crystal; space group; method; result; measured
GeHfO3; P4mm; optB88-vdW; mean atomic volume 14 Å³ per atom; -
Ba2CoWO6; Fm-3m; PBEsol; net magnetic moment μ 0.3 μB/atom; saturation moment per atom 0.21 μB (in a saturating field, 1.6 K, pulsed-field magnetization)
OsPt6Ni; P4/mmm; PBEsol; net magnetic moment μ 0.1 μB/atom; -
Ru4ZnGa5; P4/mmm; PBEsol; "C33 292.3 GPa; C44 75.72 GPa; Hill-averaged Poisson ratio 0.316; polycrystalline longitudinal elastic wave velocity v_l 5.380 km s⁻¹; polycrystalline transverse sound velocity 2.788 km s⁻¹; Debye temperature from elastic wave velocities 389.1 K"; -